{"compound": "monoclinic Li3AsSe3S", "space_group": "Cm", "method": "PET-MAD-S 1.6 (machine-learned potential)", "remark": "without LO-TO splitting", "highest zone-center phonon frequency [cm-1]": 400}
{"compound": "cubic Zr4AlN3", "space_group": "Pm-3m", "method": "r²SCAN", "density [g/cm³]": 6.375, "mean distance to the nearest neighbour [Å]": 2.417, "lattice constant a [Å]": 4.835, "mean distance from the Al site to its 6 nearest neighbours [Å]": 2.417}
{"compound": "orthorhombic ZnSc2In", "space_group": "Pmmm", "method": "HSE12s", "calculated band gap [eV]": 0.00}
{"compound": "rhombohedral CaAgSCl", "space_group": "R3m", "method": "r2SCAN+rVV10", "lowest optical phonon at the zone centre (negative if imaginary) [cm⁻¹]": 87.10}
{"compound": "orthorhombic NiCu3", "space_group": "Pmmm", "method": "vdW-DF", "density of states within about 0.2 eV of the Fermi level [states/eV per atom]": 0.565, "mean Fermi velocity [10⁵ m/s]": 4.414}
{"compound": "rhombohedral PdAl", "space_group": "R-3m", "method": "PET-OMAD-S (machine-learned potential)", "shear modulus (Hill average) [GPa]": 53.38, "Young's modulus (Hill average) [GPa]": 143.5, "elastic constant C11 [GPa]": 190.7, "elastic constant C12 [GPa]": 134.9, "elastic constant C44 [GPa]": 82.27, "highest zone-centre vibration of the computed cell [cm⁻¹]": 274.8}
{"compound": "rhombohedral In3Ga4P4As3", "space_group": "R3m", "method": "LDA", "formation energy [eV/atom]": -0.25}
{"compound": "orthorhombic GaAl2As3", "space_group": "C2221", "method": "GFN1-xTB (tight binding)", "elastic Debye temperature [K]": 304.3}
{"compound": "LaPdZn2Al", "space_group": "Imm2", "method": "BEEF-vdW", "density of states within about 0.2 eV of the Fermi level [states/eV per atom]": 0.710}
{"compound": "orthorhombic Sc2Al3N5", "space_group": "Imm2", "method": "PET-OMat-S (machine-learned potential)", "shear modulus (Hill average) [GPa]": 75.92, "Young's modulus (Hill average) [GPa]": 196.6, "Poisson's ratio (Hill average)": 0.295, "longitudinal speed of sound in a polycrystal [km/s]": 8.894, "transverse speed of sound in a polycrystal [km/s]": 4.797, "elastic Debye temperature [K]": 693.9}
{"compound": "monoclinic Na2HfBr6", "space_group": "C2/m", "method": "PET-MAD-S 1.6 (machine-learned potential)", "remark": "without LO-TO splitting", "highest zone-center phonon frequency [cm-1]": 200}
{"compound": "monoclinic Sb4Se4TeS", "space_group": "P2/m", "method": "LDA", "bulk modulus [GPa]": 46}
{"compound": "tetragonal CoAg2Cu", "space_group": "P4/mmm", "method": "PBEsol", "density of states within about 0.2 eV of the Fermi level [states/eV per atom]": 0.890, "mean Fermi velocity [10⁵ m/s]": 3.204, "spin polarisation near the Fermi level [%]": -66.38, "shear modulus (Hill average) [GPa]": 48.64, "Young's modulus (Hill average) [GPa]": 131.5, "elastic constant C11 [GPa]": 235.9}
{"compound": "rhombohedral TeO3", "space_group": "R-3c", "method": "r²SCAN", "remark": "without LO-TO splitting", "highest zone-center phonon frequency [cm-1]": 860}
{"compound": "monoclinic Lu2Ti2O7", "space_group": "C2/m", "method": "PBEsol", "formation energy [eV/atom]": -3.37}
{"compound": "trigonal GaAlPSb", "space_group": "P3m1", "method": "HSE06", "mean electron effective mass [m_e]": 0.19}
{"compound": "L12 Pt3Fe", "space_group": "Pm-3m", "method": "PBEsol", "volume [Å³/atom]": 14.4, "experiment": "volume 14.42 Å³/atom (diffraction)"}
{"compound": "Sr2BiSbO6", "space_group": "R-3", "method": "r2SCAN+D4", "mean electronic relative permittivity": 4.590, "long-wavelength refractive index (mean over directions)": 2.142, "birefringence (extraordinary less ordinary index)": -0.083}
{"compound": "hexagonal LiO", "space_group": "P-62m", "system": "under 3 GPa pressure", "method": "r²SCAN", "volume [Å³/atom]": 7.8, "experiment": "LiO (P63/mmc) at ambient pressure: volume 8.37 Å³/atom (diffraction)"}
{"compound": "rhombohedral As2SSe2", "space_group": "R-3m", "method": "r2SCAN+D3(BJ)", "hole mass (harmonic mean over directions) [m_e]": 0.449}
{"compound": "AuAlSe2", "space_group": "Pccm", "method": "HSE06+D3", "highest zone-centre vibration of the computed cell [cm⁻¹]": 442.4}
{"compound": "tetragonal BaPtPb3", "space_group": "I4mm", "method": "PBEsol", "lowest optical phonon at the zone centre (negative if imaginary) [cm⁻¹]": 38.98}
{"compound": "HgZnSe2", "space_group": "P-4m2", "method": "LDA", "lowest optical phonon at the zone centre (negative if imaginary) [cm⁻¹]": 36.58}
{"compound": "MgZr2Ti", "space_group": "P4/mmm", "method": "HSE06", "elastic constant C13 [GPa]": 39.29, "elastic constant C33 [GPa]": 137.5, "elastic constant C44 [GPa]": 53.45, "Poisson's ratio (Hill average)": 0.238, "longitudinal speed of sound in a polycrystal [km/s]": 5.375, "transverse speed of sound in a polycrystal [km/s]": 3.151}
{"compound": "GaAl4P4Bi", "space_group": "R3m", "method": "PBEsol", "density of states within about 0.2 eV of the Fermi level [states/eV per atom]": 0.105, "shear modulus (Hill average) [GPa]": 32.08, "Young's modulus (Hill average) [GPa]": 83.86, "elastic constant C11 [GPa]": 119.9, "elastic constant C12 [GPa]": 47.67, "elastic constant C13 [GPa]": 44.62}
{"compound": "cubic perovskite BaSnO3", "method": "SevenNet-l3i5 (machine-learned potential)", "volume [Å³/atom]": 14.7, "experiment": "volume 13.87 Å³/atom (diffraction)"}
{"compound": "tetragonal Nb2WAu2", "space_group": "I4/mmm", "method": "r2SCAN-L", "formation energy [eV/atom]": -0.09}
{"compound": "A15 Mo3Al", "space_group": "Pm-3n", "method": "MACE-MPA-0 (machine-learned potential)", "remark": "without LO-TO splitting", "highest zone-center phonon frequency [cm-1]": 313}
{"compound": "monoclinic LaAlSeS", "space_group": "Pm", "method": "r²SCAN", "static dielectric constant": 28.4}
{"compound": "rhombohedral CsCa2InCl6", "space_group": "R3", "method": "PBEsol", "volume [Å³/atom]": 30.0}
{"compound": "orthorhombic RhAl3", "space_group": "Cmcm", "system": "fixed AgAl3 cell", "method": "r2SCAN+rVV10", "density of states within about 0.2 eV of the Fermi level [states/eV per atom]": 0.407}
{"compound": "tetragonal ScMnAsO", "space_group": "P4/nmm", "system": "+1% isotropic strain within the (001) plane", "method": "rVV10", "net magnetic moment [μB/atom]": 0.40}